DFT results

## SrCdO2 (space group P4/mmm)
HSE12s results
remark: doubtful
calculated band-gap energy: 0.33 eV

## MgRuZn (space group Imma)
HSE06 results
calculated band-gap energy: 0.00 eV

## PtAu2Zn (space group Cmm2)
HISS results
calculated band-gap energy: 0.00 eV

## Ti5Rh3 (space group P4/mmm)
PBEsol results
calculated band-gap energy: 0.00 eV

## Sr2Zn2GeSn (space group P-6m2), on the lattice of Ba2Zn2GeSn
HISS results
calculated band-gap energy: 0.00 eV

## rhombohedral BiFeO3 (space group R3c), -1.5% uniaxial strain along [0001]
DD-PBE0 results
calculated band-gap energy: 1.99 eV

## CsSnFBr2 (space group P21/m), under 1.5 GPa
HSE03+SOC results
calculated band-gap energy: 3.40 eV

## MgGeN2 (space group P3m1)
PBEsol results
calculated band-gap energy: 0.19 eV
experimental value: MgGeN2 (Pna21): band gap = 4.28 eV (film, optical transmittance)

## löllingite (FeAs2), under 8 GPa
HSEsol results
remark: doubtful: the k-points may have missed a band edge, or a crossing of bands
calculated band-gap energy: 1.21 eV
experimental value: FeAs2 (Pnnm) at ambient pressure: band gap = 0.22 eV (298 K)

## ScTa2Al4 (space group I4/mmm)
PBEsol results
calculated band-gap energy: 0.00 eV

## Hg6SeTe5 (space group P-4m2)
optB86b-vdW results
calculated band-gap energy: 0.00 eV

## PtAg3 (space group Pm-3m), under 2 GPa
HSE06 results
calculated band-gap energy: 0.00 eV

## Y3BiSe4F4 (space group P3m1)
HSE06+D3(BJ) results
calculated band-gap energy: 2.54 eV

## Ir4Bi3SbP4 (space group P1)
HSE12 results
calculated band-gap energy: 0.73 eV

## Zn3Al2Te6 (space group R3)
HSE06 results
calculated band-gap energy: 2.45 eV

## BN (space group F-43m)
PBE0-1/3 results
calculated band-gap energy: 7.24 eV
experimental value: band gap = 6.4 eV (zincblende, 300 K)

## CsSiS3 (space group P-1), +1.5% uniaxial strain along [100]
r2SCAN0 results
calculated band-gap energy: 4.21 eV

## In5As3SO2 (space group Pmm2), ε_[100] = -0.8%, uniaxial
PBEsol results
calculated band-gap energy: 0.00 eV

## ScCu3Ga2O6 (space group P-3m1)
HISS results
calculated band-gap energy: 3.37 eV

## Al2S3 (space group C2/m)
HSE06 results
calculated band-gap energy: 2.52 eV
experimental value: Al2S3 (wurtzite): band gap = 4.1 eV (298 K)

## InB3P3As (space group P3m1)
HSE06 results
calculated band-gap energy: 0.00 eV

## Al5P2Sb3 (space group Imm2)
HSE06 results
calculated band-gap energy: 1.32 eV

## Ga8PAs6Sb (space group R3m), using the Al8PAs6Sb cell parameters
PBEsol0 results
calculated band-gap energy: 0.98 eV

## half-Heusler NbFeSb, -3% equibiaxial strain in (001)
PBEsol+SOC results
calculated band-gap energy: 0.42 eV
experimental value: unstrained NbFeSb (F-43m): band gap = 0.51 eV (at an unstated temperature, from high-temperature transport measurements)

## ordered MgS0.5Te0.5 (space group R-3m)
HSE06 results
calculated band-gap energy: 1.02 eV

## ordered Cd0.75Zn0.25O (space group P-43m)
HISS results
calculated band-gap energy: 2.03 eV
experimental value: Cd0.75Zn0.25O (alloy, Fm-3m): optical gap = 2.8 eV

## rock-salt ScS (space group Fm-3m), +2.4% uniaxial strain along [110]
r2SCAN-L results
calculated band-gap energy: 0.00 eV
experimental value: unstrained ScS (Fm-3m): band gap = 0 eV (a metal, no gap)

## Mn3Pb (space group P63/mmc)
LDA results
calculated band-gap energy: 0.00 eV

## Mg5S3SeTe (space group R3m)
r2SCANh results
calculated band-gap energy: 2.42 eV

## HfSn2PtS8 (space group C2/m), +3% equibiaxial strain in (100)
DD-r2SCANH+SOC results
calculated band-gap energy: 1.70 eV

## B2AsSb (space group R3m)
HSE06 results
calculated band-gap energy: 1.21 eV

## SiH3Br (space group Cmc21), under 4 GPa
r²SCAN results
calculated band-gap energy: 4.70 eV